First-principles data

Compound & Space group & Method & Remark & Result & measured \\
\hline
LiCuP$_2$N$_4$ & I-4 & diffusion Monte Carlo on cohesion (with LDA's fixed nodes) & - & cohesive energy by diffusion Monte Carlo 4.45 eV per atom & - \\
scandium chromite (ScCrO$_3$) & Pnma & r2SCAN+rVV10 & - & computed least direct gap 2.42 eV & - \\
CrCl & I-4m2 & r2SCAN & - & density 3.41 g/cm³; energy above competing phases 477 meV/atom; cohesive energy 2.97 eV/atom & - \\
BHS & P3m1 & r2SCAN & - & formation energy -0.39 eV per atom & - \\
KLi$_2$MnF$_6$ & R-3 & r2SCAN+U & the magnetic order is undecided & largest atomic moment 4.27 μB; magnetisation 0.39 T; lead of parallel spins over the best other order 0.0 meV per magnetic atom & - \\
full-Heusler Ni$_2$ZrSn & - & PBE & - & formation energy -0.50 eV per atom & - \\
Cr2ReO6 & P42/mnm & r2SCAN & - & largest atomic moment 2.38 μB; magnetisation 0.89 T & ordered moment = 1.63 μB (for Cr, 2 K, neutron powder diffraction) \\
W$_8$AlGe & P4mm & PBE & - & density 16.48 g/cm³; energy above competing phases 17 meV/atom; cohesive energy 7.44 eV/atom; states at Fermi level 0.39 per eV per atom & - \\
K2CuFeF6 & I4/mmm & r2SCAN+U & the magnetic order is undecided & net magnetic moment 0.00 μB per atom & - \\
Mg$_5$Fe$_2$H$_{12}$ & Cm & r2SCAN & - & volume 8.2 Å³ per atom & - \\
BaI$_2$·2H$_2$O & C2/c & r2SCAN+rVV10 & - & formation energy -1.45 eV per atom & formation enthalpy = -1218 kJ/mol for BaI2(H2O)2, or -1.403 eV/atom (monoclinic, 298 K) \\
ordered Ba$_{0.5}$Ca$_{0.5}$B$_2$O$_4$ & P2 & r2SCAN & - & net magnetic moment 0.00 μB per atom & - \\
LiVB$_4$ & P6/mmm & r2SCAN & - & formation energy -0.50 eV per atom & - \\
Mg(BF4)2 & P21 & HSE06 & - & computed band gap 10.46 eV & - \\
lithium cobalt phosphate (LiCoPO$_4$) & Pna2$_1$ & r2SCAN+U & - & largest atomic moment 2.53 μB; magnetisation 0.00 T; lead of parallel spins over the best other order -2 meV per magnetic atom & LiCoPO4 (olivine, Pnma): ordered moment = 3.35 μB (for Co); LiCoPO4 (olivine, orthorhombic, Pnma): saturation moment per atom = 0.5143 μB (along b, pulsed-field magnetization) \\
tetragonal thallium perrhenate & - & r2SCAN & - & computed least direct gap 3.43 eV & - \\